Simulation summary

silver aluminum selenide (AgAlSe<sub>2</sub>) (space group P6<sub>3</sub>/mmc, hexagonal)
functional: GGA-PBEsol
remark: doubtful
⟨ε<sub>∞</sub>⟩: 8.213
n<sub>∞</sub> (orientational average): 2.866
lab value: AgAlSe2 (chalcopyrite, I-42d): refractive index 2.47

indium aluminum arsenide In<sub>2</sub>Al<sub>5</sub>As<sub>7</sub> (space group R3m, rhombohedral)
functional: GGA-PBEsol
average volume per atom: 24.3 Å^3/atom

CaMnF6 (space group R-3), +0.5% biaxial strain in the (0001) plane
functional: SevenNet-l3i5 (machine-learned potential)
remark: without LO-TO splitting
highest optical phonon frequency at Γ: 594 cm⁻¹

Au<sub>2</sub>Al<sub>2</sub>SSe<sub>3</sub> (space group C2, monoclinic)
functional: DSH
calculated E<sub>g</sub>: 3.19 eV

Ba<sub>2</sub>SrB<sub>2</sub>O<sub>6</sub> (space group R-3m, rhombohedral)
functional: TASK
remark: doubtful
hole effective mass m<sub>h</sub>* harmonically averaged over directions: 1.911 m0

HZnOF (space group Pnma, orthorhombic), sheared by +1.5% between the [100] and [010] axes
functional: GGA-PBEsol
remark: without LO-TO splitting
highest optical phonon frequency at Γ: 3419 cm⁻¹

Zn2SnS4 (space group I-42m)
functional: r²SCAN+D3(BJ)
conduction-band effective mass: 0.28 m0

BaSrZnAg intermetallic (space group F-43m, cubic)
functional: WC
lowest zone-center optical phonon frequency (negative if imaginary): 57.61 cm⁻¹

magnesium ruthenium oxide MgRuO<sub>4</sub> (space group P2/c, monoclinic)
functional: MACE-MPA-0 (machine-learned potential)
G<sub>H</sub>: 48.70 GPa
modulus of elasticity (Hill average): 127.9 GPa
Poisson's ratio (Hill): 0.313
speed of sound (longitudinal, polycrystalline): 6.173 km/s
polycrystalline transverse sound velocity: 3.221 km/s
Debye temperature (elastic): 480.0 K

barium ruthenium aluminum oxide Ba<sub>2</sub>RuAlO<sub>6</sub> (space group Fm-3m, cubic), sheared by +4.5% between the [110] and [001] axes
functional: HSE06
remark: not the ground state
lowest zone-center optical phonon frequency (negative if imaginary): 132.0 cm⁻¹

CsBrF<sub>2</sub> (space group R-3m, rhombohedral)
functional: r²SCAN
lowest zone-center optical phonon frequency (negative if imaginary): 51.81 cm⁻¹

AsTe<sub>2</sub> (space group C2/m, monoclinic), sheared by +3% between the [001] and [010] axes
functional: PET-OMat-S (machine-learned potential)
lowest zone-center optical phonon frequency (negative if imaginary): -35.95 cm⁻¹

CuBi2CrO6 (space group C2/m)
functional: PET-OMat-S (machine-learned potential)
remark: doubtful: it relaxed to a cell whose proportions differ from the given one's by over 8%
lowest zone-center optical phonon frequency (negative if imaginary): -80.40 cm⁻¹

Ga<sub>3</sub>AlPAs<sub>3</sub> (space group P3m1, trigonal), +2% biaxial strain parallel to (0001), zero out-of-plane strain
functional: GFN1-xTB (tight binding)
lowest zone-center optical phonon frequency (negative if imaginary): 43.58 cm⁻¹

Ti<sub>3</sub>Ag intermetallic (space group Pm-3n, cubic), -2% (001) biaxial strain
functional: OFR2
average volume per atom: 16.0 Å^3/atom
lab value: unstrained Ti3Ag (P4/mmm): volume 17.31 Å³/atom (diffraction)

BeZn3Te4 (space group P-43m)
functional: GGA-PBEsol
average volume per atom: 26.3 Å^3/atom

TiPt<sub>5</sub> intermetallic (space group Cmmm, orthorhombic), in the TiRu<sub>5</sub> lattice
functional: GGA-PBEsol
near-Fermi-level density of states (DOS, window half-width ≈ 0.2 eV): 0.739 states/eV per atom

Mg<sub>3</sub>HfPd<sub>4</sub> intermetallic (space group P4/mmm, tetragonal)
functional: PET-OMat-S (machine-learned potential)
average volume per atom: 16.9 Å^3/atom

wurtzite cadmium sulfide
functional: GGA-PBEsol
average volume per atom: 24.9 Å^3/atom
lab value: volume 25.12 Å³/atom (diffraction)

Li<sub>2</sub>CuVS<sub>3</sub>Se (space group Cm, monoclinic)
functional: HSEsol
bulk modulus: 18 GPa

Ge<sub>3</sub>Si<sub>3</sub>C<sub>2</sub> (space group Pmm2, orthorhombic), under 4.5 GPa
functional: HSE06
remark: doubtful
calculated smallest direct gap: 0.352 eV

Rh<sub>2</sub>Ni<sub>3</sub> intermetallic (space group Immm, orthorhombic), -1% (100) biaxial strain
functional: r²SCAN+rVV10
near-Fermi-level density of states (DOS, window half-width ≈ 0.2 eV): 0.972 states/eV per atom
spin polarisation near the Fermi level: -62.69 %
maximum local spin moment: 0.952 μB

Ba<sub>2</sub>Ag intermetallic (space group R-3m, rhombohedral)
functional: GGA-PBEsol
lowest zone-center optical phonon frequency (negative if imaginary): 56.12 cm⁻¹
e-ph resistivity at 300 K (I ∥ ab): 63.39 μΩ·cm
phonon contribution to the c-axis resistivity at 300 K: 59.48 μΩ·cm
electron-phonon coupling strength λ: 0.481
300 K electron mean free path: 3.966 nm

CsRbSr2Bi2 (space group P4mm)
functional: LAK
ΔH<sub>f</sub>: -0.76 eV per atom

MgAg<sub>2</sub>SiTe<sub>4</sub> (space group I-4, tetragonal)
functional: HISS
C<sub>13</sub>: 37.18 GPa
C<sub>33</sub>: 56.27 GPa
C<sub>44</sub>: 20.87 GPa
Poisson's ratio (Hill): 0.340
speed of sound (longitudinal, polycrystalline): 3.502 km/s
polycrystalline transverse sound velocity: 1.724 km/s

Nb2GaSb3 (space group P-4m2)
functional: r²SCAN
density: 8.402 g/cm3
average nearest-neighbor distance ⟨d<sub>NN</sub>⟩: 2.834 angstrom
length of lattice vector a: 3.831 angstrom
c-axis lattice parameter: 8.361 angstrom
mean Nb-site bond distance (CN = 9): 2.907 angstrom

cesium tin zinc telluride Cs<sub>2</sub>SnZn<sub>2</sub>Te<sub>4</sub> (space group C2/m, monoclinic)
functional: LDA
hole effective mass m<sub>h</sub>* harmonically averaged over directions: 0.699 m0

Be<sub>2</sub>SeTe (space group I-42d, tetragonal)
functional: r²SCAN
average volume per atom: 19.8 Å^3/atom

AuBS<sub>2</sub> (space group I-42d, tetragonal)
functional: LDA
ΔH<sub>f</sub>: -0.21 eV per atom

In<sub>5</sub>AsSb<sub>4</sub> (space group Cm, monoclinic)
functional: r²SCAN
ΔH<sub>f</sub>: -0.26 eV per atom

Sn<sub>3</sub>Si<sub>2</sub>Ge (space group Imm2, orthorhombic)
functional: PET-OMat-S+D3(BJ) (machine-learned potential)
lowest zone-center optical phonon frequency (negative if imaginary): 57.66 cm⁻¹

AuAg intermetallic (space group R-3m, rhombohedral)
functional: LDA
calculated E<sub>g</sub>: 0.00 eV